ordered Sc₀.₇₅In₀.₂₅N(112̄0) in R3̄m, #166, 8.1-Å-thick slab
functional: DFT-LDA
remark: doubtful: it includes the strain energy of another functional's geometry
surface energy γ: 2.73 J m⁻²

WAl12 in Im-3, Ga substituting for Al, 1 in 24
functional: rSCAN
DOS near E_F (about ±0.4 eV): 0.307 states/eV per atom

Ru₂NbTi(110) in Fm3̄m, #225, 8.7-Å-thick slab
functional: DFT-LDA
remark: doubtful
DOS near E_F (about ±0.2 eV): 0.710 states/eV per atom

BiSc₂O₄Br(101) in P4/mmm, #123, 3.6-Å-thick slab
functional: HSEsol
electron affinity: 3.13 eV

Al₂Zn in Immm, #71
functional: PBE+D3
DOS near E_F (about ±0.2 eV): 0.373 states/eV per atom

AlGaInAs₃ in P3m1, #156, neutral As antisite on the In site (As_In), 24-atom host supercell, chemical potentials taken from the elemental phases
functional: SevenNet-l3i5 (machine-learned potential)
formation energy: 0.86 eV

Ag₃Ca₃P₂As in P31m, #157, neutral missing Ag atom (v_Ag), 27-atom host supercell, chemical potentials taken from the elemental phases
functional: DFT-LDA
remark: doubtful: it includes the strain energy of another functional's geometry
formation energy: 0.90 eV

WAlN2 in P3m1, Co substituting for Al, 25% Co
functional: r2SCAN meta-GGA
DOS near E_F (about ±0.4 eV): 0.453 states/eV per atom

AgPb in Pm-3m, neutral Ag vacancy, 32-atom cell, Ag-rich
functional: PET-MAD-S 1.6 (machine-learned potential)
formation energy: -0.45 eV

Al₄GaInAs₆ in C222, #21
functional: PET-OMat-S (machine-learned potential)
average volume per atom: 24.5 A^3/atom

Ru₃CoNb₂Ti₂ in Fmmm, #69
functional: WC
remark: doubtful: it includes the strain energy of another functional's geometry
ΔH_mix relative to TiNbRu₂ (P4/mmm) and TiNbCo₂ (P4/mmm): -0.657 meV per atom

GaAlIn₃Y₃N₈ in Cm, #8
functional: DFT-LDA
unit-cell edge length a: 21.06 Å
b: 3.256 Å
c-axis lattice parameter: 5.652 Å
theoretical density: 7.058 g/cc
average nearest-neighbour interatomic distance: 2.225 Å
cell angle beta (conventional cell): 95.33 deg

MnMgS₃ in R3̄, #148, Cr incorporated on the Mn sublattice (Cr_Mn), 1 in every 6 substituted
functional: DFT-LDA
net μ_spin per cell: 0.933 Bohr magnetons
largest atomic spin magnetic moment: 2.485 Bohr magnetons

NiHfGeSi(100) in Pmn2₁, #31, 3.9-Å-thick slab
functional: DFT (PBEsol)
workfunction: 4.53 eV

GaAl3As4 in P2/m, neutral Al vacancy (site 1 of 3), 32-atom cell, from the pure elements
functional: DFT (PBE)
formation energy: 1.53 eV

chalcopyrite GaAgS₂
functional: DFT-LDA
average volume per atom: 20.3 A^3/atom
measured: volume 21.30 Å³/atom (diffraction)

K5Cl3Br2 in C2/m
functional: DFT (PBE)
average electron effective mass: 0.42 m₀

CuAu(100) in Pmmn, #59, 8.4-Å-thick slab
functional: DFT-LDA
DOS near E_F (about ±0.2 eV): 0.329 states/eV per atom

CrMoB4 in Immm
functional: DFT (PBEsol)
average volume per atom: 8.1 A^3/atom

L10 NiFe(110) in P4/mmm, #123, 3.5-Å-thick slab
functional: AM05
workfunction: 4.39 eV

MnCoBaGe₂ in Fdd2, #43
functional: SevenNet-0 (machine-learned potential)
wavenumber of the lowest-lying optical phonon at the Brillouin zone centre (negative if imaginary): 29.48 1/cm

Co₂MoB₄(100) in Immm, #71, 4.5-Å-thick slab
functional: DFT (PBE)
calculated band gap E_g: 0.00 eV

τ-Co₂₀Ti₃B₆
functional: DFT (PBE)
DOS near E_F (about ±0.4 eV): 1.063 states/eV per atom
spin polarization ratio near the Fermi energy: -47.14 %
largest atomic spin magnetic moment: 1.177 Bohr magnetons

Bi₂SbGaTe₆ in Cm, #8, 2D sheet, layer number N = 1
functional: DFT-LDA
VBM depth below vacuum: 5.28 eV